First-principles data

DFT (PBEsol) run on AlAu2Cu [P4/mmm, no. 123] (remark: without LO-TO splitting) finished: maximum zone-center phonon frequency (no LO-TO splitting) = 224 cm⁻¹
PET-OMat-S (machine-learned potential) run on B2 cobalt monosilicide, under biaxial strain of -1.5% in the (001) plane (remark: without LO-TO splitting) finished: maximum zone-center phonon frequency (no LO-TO splitting) = 276 cm⁻¹ [expt.: unstrained CoSi (P213): highest zone-centre phonon 420 cm⁻¹ (single crystal, infrared reflectivity)]
r2SCAN meta-GGA run on Cd4HgS3Se2 [Imm2, no. 44] (remark: without LO-TO splitting) finished: maximum zone-center phonon frequency (no LO-TO splitting) = 282 cm⁻¹
MACE-MPA-0 (machine-learned potential) run on Al2Mg5Ti [C222, no. 21] (remark: without LO-TO splitting) finished: maximum zone-center phonon frequency (no LO-TO splitting) = 268 cm⁻¹
CHGNet 0.3.0 (machine-learned potential) run on Ni4W [I4/m, no. 87], -2% uniaxial strain parallel to [100] (remark: without LO-TO splitting) finished: maximum zone-center phonon frequency (no LO-TO splitting) = 224 cm⁻¹
DFT (PBEsol) run on CoFeRhSi [F-43m, no. 216], +2% uniaxial strain parallel to [001] (remark: without LO-TO splitting) finished: maximum zone-center phonon frequency (no LO-TO splitting) = 295 cm⁻¹
DFT (PBEsol) run on PbSi5 [C2/m, no. 12], under biaxial strain of +2.4% in the (001) plane (remark: without LO-TO splitting) finished: maximum zone-center phonon frequency (no LO-TO splitting) = 476 cm⁻¹
r2SCAN meta-GGA run on CsH2RbSe2 [Pm, no. 6] (remark: without LO-TO splitting) finished: maximum zone-center phonon frequency (no LO-TO splitting) = 2369 cm⁻¹
PET-MAD-S 1.6 (machine-learned potential) run on BiSn2Sr [P4/mmm, no. 123] (remark: without LO-TO splitting) finished: maximum zone-center phonon frequency (no LO-TO splitting) = 137 cm⁻¹
CHGNet 0.3.0 (machine-learned potential) run on Ca2MnO3 [Immm], on the lattice of Ca2CuO3 (remark: without LO-TO splitting) finished: maximum zone-center phonon frequency (no LO-TO splitting) = 618 cm⁻¹
DFT (PBEsol) run on Ba2O6SnZr [Fm-3m, no. 225] (remark: without LO-TO splitting) finished: maximum zone-center phonon frequency (no LO-TO splitting) = 771 cm⁻¹
DFT (PBEsol) run on Ir2Mn [Cmmm, no. 65] (remark: without LO-TO splitting) finished: maximum zone-center phonon frequency (no LO-TO splitting) = 227 cm⁻¹